Compound, Symmetry, System, expt., Method, Result
Cu2AlGaO4, P-3m1, 1 + 1 superlattice, -, GGA-PBEsol, B0 174 GPa
Sc3Ga, I4/mmm, -, -, AM05, electronic DOS in a window of about ±0.2 eV centered on the Fermi energy 1.228 states/eV per atom; mean Fermi velocity ⟨vF⟩ 1.798 10⁵ m/s
LiSrAs, P6₃/mmc, -, "LiSrAs (Pnma): volume 23.13 Å³/atom (295 K, diffraction)", GGA-PBEsol, cell volume per atom 23.1 A^3/atom
AgZn2InSe4, I-42m, -4.5% biaxial strain in the (001) plane, -, r2SCAN meta-GGA, cell volume per atom 24.3 A^3/atom
NaInS₂, R3m, -, -, HSE06 hybrid DFT, "calculated direct gap Eg,dir 2.953 eV"
Fr₂Na₆Te₃Se, Fmm2, -, -, r2SCAN meta-GGA, me* 0.25 m_0
Ca₃Cd₂Se₄Te, Cm, -, -, optB88-vdW, hole effective mass mh* harmonically averaged over directions 0.392 m_0
chalcopyrite magnesium germanium diarsenide, -, -, -, HSEsol, calculated energy band gap 1.43 eV
TiGeO₄, Pmma, "SL with (m, n) = (2, 2)", -, GGA-PBEsol, cell volume per atom 11.0 A^3/atom
Z-phase TaCrN, P4/nmm, -0.75% biaxial strain parallel to (001), -, GGA-PBEsol, cell volume per atom 10.7 A^3/atom
Y₄MnFeZn₂C₂, I4/mmm, -, -, GGA-PBEsol, cell volume per atom 17.5 A^3/atom
Bi₃SbSe₂Te₄, R3m, -, -, GW (G0W0@HSE06), calculated energy band gap 0.91 eV